First-principles data

According to GGA-PBEsol, rhombohedral Mg4IrRh3 [No. 166] has an average volume per atom of 15 Å³ per atom. At the BLYP level, rhombohedral KNCO(11-20) [No. 160] (slab thickness = 8.3 Å) shows a conduction band minimum below the vacuum level of 0.9 eV. According to GGA-PBEsol, hexagonal YZrCu2Ga2(11-20) [No. 187] (slab thickness = 8.5 Å) has a calculated E_gap of 0.0 eV. According to HSE, a neutral missing fluorine atom (V_{F}) in trigonal LiTl2GaF6 [No. 164] (30-atom host supercell) has an average outward movement of the atoms coordinating the defect site of 0.032 Å and a maximum atomic displacement in the host lattice of 0.496 Å. At the PET-OMAD-S (machine-learned potential) level, WRhPt [I4mm] shows an average volume per atom of 15 Å³ per atom. At the r²SCAN+D3(BJ) level, a neutral missing tin atom (V_{Sn}) (site 2 of 2) in trigonal TaSn3S8 [No. 164] (36-atom host supercell) shows an average outward movement of the atoms coordinating the defect site of -0.013 Å and a maximum atomic displacement in the host lattice of 0.046 Å. According to HSE, the (100) surface of SrZnSb2 [I4/mmm] (8.7 Å film) has a valence band maximum below the vacuum level of 3.9 eV. According to r²SCAN, bismuth-site tin (Sn_{Bi}) (3-fold site) in orthorhombic Bi2OS2 [No. 36] (1 of 12 replaced) has a unit cell dimension a of 3.913 Å, a lattice parameter b of 15.33 Å, a unit-cell edge length c of 7.576 Å, a mean distance between the dopant and the closest atom of 2.083 Å and a per-atom volume change ΔV/V0 of 0.008 %. At the r²SCAN level, Sn substituting for In in Hf10In3Sb3 [P-62m] (1 in 6) shows a density of states N(E) averaged over approximately EF ± 0.4 eV of 0.583 states/eV per atom. According to HISS, a neutral missing magnesium atom (V_{Mg}) (next to 10 Mg and 2 Zn) in hexagonal Mg14ZnSi [No. 187] (32-atom host supercell) has a density of states N(E) averaged over approximately EF ± 0.4 eV of 0.329 states/eV per atom. At the r²SCAN level, strontium-site sodium (Na_{Sr}) in trigonal Ba3Sr2In4 [No. 164] (1 of 8 replaced) shows a substitutional energy of 0.8 eV. At the SCAN+rVV10 level, a neutral missing aluminum atom (V_{Al}) (next to 8 Al and 5 Cu) in monoclinic AgCu2Al5 [No. 8] (relative to the pure elements, supercell of 24 atoms) (remark: doubtful: it includes the strain energy of another functional's geometry) shows an E_f of 1.4 eV. According to r²SCAN, P substituting for In in corundum-type In2O3 [R-3c] (1 in 16) has a substitutional energy of 2.3 eV. According to vdW-DF3-opt1, neutral boron in an interstitial position (B_{i}) in monoclinic NiGeP3 [No. 9] (30-atom host supercell) has a density of states N(E) averaged over approximately EF ± 0.4 eV of 0.317 states/eV per atom. At the r²SCAN level, the (100) surface of SrScPt2Zn [I-4m2] (10.4 Å film) shows a density of states N(E) averaged over approximately EF ± 0.2 eV of 0.422 states/eV per atom. At the r²SCAN level, monoclinic RhPt8Pd2(100) [No. 12] (slab thickness = 6.8 Å) shows a surface energy σ of 1.9 J/m². At the LDA level, a nanosheet of monoclinic InClBr2 [No. 5] (thickness of 2 layers) shows a conduction band minimum below the vacuum level of 4.8 eV. According to GGA-PBEsol, fluorine-site sulfur (S_{F}) in tetragonal ordered Ba0.5Sr0.5AgTeF [No. 99] (1 of 8 replaced) has a calculated largest spacing between adjacent energy levels near the Fermi level of 1.347 eV and a calculated E_LUMO − E_HOMO of 0.000 eV. According to MACE-MPA-0 (machine-learned potential), rhombohedral Fe6Co [No. 148] has a C44 of 90.85 GPa, a Poisson's ratio (Hill) of 0.296, a longitudinal wave velocity of the polycrystalline aggregate of 6.620 km/s, an isotropic aggregate VS of 3.562 km/s and a θD from the mean sound velocity of 519.7 K. At the LDA level, tetragonal SrZn2AlSi(100) [No. 107] (slab thickness = 8.5 Å) shows a density of states N(E) averaged over approximately EF ± 0.2 eV of 0.430 states/eV per atom. According to HSE, rock-salt calcium oxide [No. 225] has an average volume per atom of 14 Å³ per atom. Experiment gives CaO (Fm-3m) a volume of 13.92 Å³/atom (298 K, diffraction). According to r²SCAN, oxygen-site carbon (C_{O}) in beta-lead dioxide [No. 136] (dopant: C, 3.12%) has a unit cell dimension a of 5.006 Å, a unit-cell edge length c of 3.415 Å, an average of the 3 shortest interatomic distances from the doping site of 2.284 Å and a per-atom volume change ΔV/V0 of 1.162 %. At the r²SCAN level, neutral gold on the silver site (Au_{Ag}) (10-fold site) in orthorhombic Au8Ag3Ga2 [No. 65] (26-atom host supercell) shows a density of states N(E) averaged over approximately EF ± 0.4 eV of 0.298 states/eV per atom. At the optB88-vdW level, trigonal RhPd(11-20) [No. 156] (slab thickness = 9.5 Å) shows a work function Φ of 5.1 eV.